Q: What does DFT (PBEsol) give for cubic perovskite KCdF3?
A: The volume is 17 Å^3/atom.
Experimentally, KCdF3 (Pnma) has a volume of 16.13 Å³/atom (diffraction).

Task: estimate the mBEEF result for Sr2Cu2AlGaN2 (space group P4mm) (1 + 1 superlattice) (remark: doubtful: it includes the strain energy of another functional's geometry).
Answer: formation energy from the elements -0.6 eV per atom

Q: What does MACE-MPA-0 (machine-learned potential) give for HfZrAl3 (space group C2, monoclinic) (4/4 SL)?
A: The volume is 18 Å^3/atom.

Task: estimate the DFT (PBEsol) result for Ag3Au3Sn2 (space group Pmn2_1, orthorhombic) (2/2 SL).
Answer: reflectivity at 589 nm 74.93 %, n at 589 nm 1.907, extinction coefficient at 589 nm 4.688, n at 193 nm 1.190 and extinction coefficient at 193 nm 1.728

Q: What does DFT (PBEsol) give for B19 TiPd (space group Pmma, orthorhombic)?
A: The volume is 15 Å^3/atom.
Experiment gives TiPd (Pm-3m) a volume of 16.08 Å³/atom (diffraction).

Task: estimate the DFT-LDA result for VCoGe2 (space group P4/nmm, tetragonal).
Answer: N(E) within ~0.4 eV of E_F 0.881 states/eV per atom

Q: What does DFT-LDA give for Heusler TiCo2Sn (space group Fm-3m, cubic) (remark: doubtful: it includes the strain energy of another functional's geometry)?
A: The formation energy from the elements is -0.4 eV per atom.
Experiment gives TiCo2Sn (Fm-3m) a formation enthalpy of -154 kJ/mol (powder, 298 K, high-temperature direct synthesis calorimetry).

Task: estimate the OFR2 result for ordered ZrIn0.5Ga0.5 (space group Cmmm, orthorhombic).
Answer: formation energy from the elements -0.4 eV per atom

Q: What does MACE-MPA-0 (machine-learned potential) give for Pt2Pd2Fe3Co3 (space group Pmm2, orthorhombic) (1/1 SL)?
A: The formation energy from the elements is 0.0 eV per atom.

Task: estimate the r2SCAN+SOC result for HfRuGe (space group P-6m2).
Answer: N(E) within ~0.4 eV of E_F 0.597 states/eV per atom

Task: estimate the DFT (PBEsol) result for NdCo2Cd (space group Pmma).
Answer: largest on-site spin moment 2.963 Bohr magnetons

Q: What does vdW-DF-C09 give for Lu6Al2CO (space group P4/mmm, tetragonal) (1/1 SL)?
A: The theoretical band gap E_g is 0.0 eV.